Simulation summary

* PbZrO4 in Cmmm: HSE06's gap, shifted by Allen-Heine-Cardona theory (r2SCAN) and a learned potential's expansion (of a structure that only it relaxed) 300 K electronic band gap with lattice vibrations treated in r²SCAN 2.10 eV
* Mg5O(OH)8 in P-3m1: HSE06 theoretical energy band gap 5.83 eV
* Ir7Zn in Fm-3m: r²SCAN modulus of rigidity (G) 179 GPa, Young's modulus E 456 GPa
* Ca2Ge7O16 in P-4b2, Fe substitutional on Ca: the study of a defect in HSE06 (in r2SCAN's lattice) EC − ED (HSE06) 3.19 eV, HSE06 energy separation between the deepest defect level and the nearest band edge 1.91 eV
* Bi7TcSb24Se48 in P1: r2SCAN+rVV10 formation energy -0.28 eV per atom
* K2NiF4-type Sr2RuO4: PBEsol bulk elastic modulus 152 GPa
* KPN2 in I-42d, (110) surface plane: r2SCAN+rVV10 ionization energy 4.30 eV
* KTi4N5 in R-3m, neutral N vacancy: r²SCAN total magnetic moment difference (cell with one vacancy minus perfect cell) 0.00 Bohr magnetons
* Nb4As3 in Cmcm, (112) surface plane: r²SCAN work function 4.23 eV
* CaNi4Sn2 in I4/mcm: r²SCAN r2SCAN-calculated oxygen adsorption energy ΔE_O -0.45 eV, r2SCAN-calculated carbon adsorption energy ΔE_C 2.47 eV, r²SCAN adsorption energy difference ΔE_C* − ΔE_O* 2.91 eV
* Mg3Pd4In2 in P-3m1: r2SCAN+rVV10 Wulff shape elongation 1, flatness of the Wulff construction 1.13, dominant facet family's share of the equilibrium crystal shape (ECS) area 32 %, weighted surface energy of the Wulff shape 1.292 J/m^2, nanoparticle formation energy (size 5 nm) -0.452 eV per atom, ECS sphericity 0.94
* Al2GeTe in I-42d: r2SCAN+rVV10 theoretical energy band gap 1.29 eV
* Ce4Rh12Si in Im-3m: r²SCAN formation energy -0.75 eV per atom
* RbBiO3 in R-3: r²SCAN total magnetic moment per atom 0.00 μB per atom
* KZnAs in P63/mmc, (0001) surface: r2SCAN+rVV10 (remark: may be polar) E_surf 0.95 J/m^2
* CaHg2 in P6/mmm: r2SCAN+rVV10 Wulff shape elongation 1, flatness of the Wulff construction 1.268, weighted surface energy of the Wulff shape 0.86 J/m^2, nanoparticle formation energy (size 5 nm) -0.379 eV per atom, ECS sphericity 0.95
* Ba4Zr3TiO12 in I4mm, (100) surface plane: r²SCAN (remark: with the H2O split) E_ads(H2O) on a metal or metalloid ion -1.49 eV, adsorption energy difference (H2O minus NH3) at a metal or metalloid cation site -0.45 eV
* MnMo3Sb4O4F36 in P1: r2SCAN+U+rVV10 bulk elastic modulus 17 GPa
* LaSb in P4/mmm: r2SCAN+rVV10 mean atomic volume 30.0 Å³/atom; vs expt.: LaSb (Fm-3m): volume 34.35 Å³/atom (diffraction)
* Ni3O4 in Cmmm: r²SCAN modulus of rigidity (G) 86 GPa, Young's modulus E 220 GPa
* MnNi5 in Cmmm, double counting: fixed, kelvin: 600: r2SCAN+DMFT at 600 K with a fixed double counting, paramagnetic charge gap of the paramagnetic DMFT solution 0.0 eV, largest long-time local moment (z component, paramagnetic DMFT) 3.35 Bohr magnetons, maximum root-mean-square z component of the instantaneous local moment in DMFT 3.56 Bohr magnetons
* Ti8Nb2CrSb5 in I422: PBEsol density ρ 7.21 g/cm^3, ΔE vs. competing phases 29 meV/atom, electronic density of states at the Fermi level N(EF) 0.71 per eV per atom
* NpI3 in Cmcm: r2SCAN+rVV10 formation energy -1.43 eV per atom; vs expt.: formation enthalpy -120 kcal/mol (298 K)
* ordered Hg0.2Cd0.8Te in I-4, neutral Cd vacancy, Cd-rich: r2SCAN+rVV10 formation energy E_f 2.59 eV
* Nb2CAs MAX phase in P63/mmc: r2SCAN+rVV10 bulk elastic modulus 221 GPa; vs expt.: bulk modulus 224 GPa (MAX phase)
* Mg2Al2Te2Se3 in P-3m1, (0001) surface: r2SCAN+rVV10 E_surf 0.12 J/m^2
* double perovskite Ba2YSbO6: r2SCAN (on a learned potential's structures, which DFT didn't relax again where its forces were small, with any size correction from that potential's own relaxations) Em (Cu_i, lowest-barrier path) 1.269 eV
* Hf2ZrAlN in Cmcm, (001) surface plane: r²SCAN E_surf 2.03 J/m^2
* ordered Zr0.75Ti0.25N in Pm-3m: r²SCAN Wulff shape elongation 1, flatness of the Wulff construction 1, dominant facet family's share of the equilibrium crystal shape (ECS) area 95 %, weighted surface energy of the Wulff shape 1.563 J/m^2, nanoparticle formation energy (size 5 nm) -1.724 eV per atom
* TiCu3Al2 in P-3m1: r²SCAN average formation energy E_f for a vacancy set 0.89 eV
* AuAlO2 in R-3m: r²SCAN total magnetic moment per atom 0.00 μB per atom
* La11In8Ga12ZrO48 in F222: r²SCAN largest atomic magnetic moment 0.30 Bohr magnetons, μ0M 0.00 T, min(E_non-FM) − EFM -12 meV per magnetic atom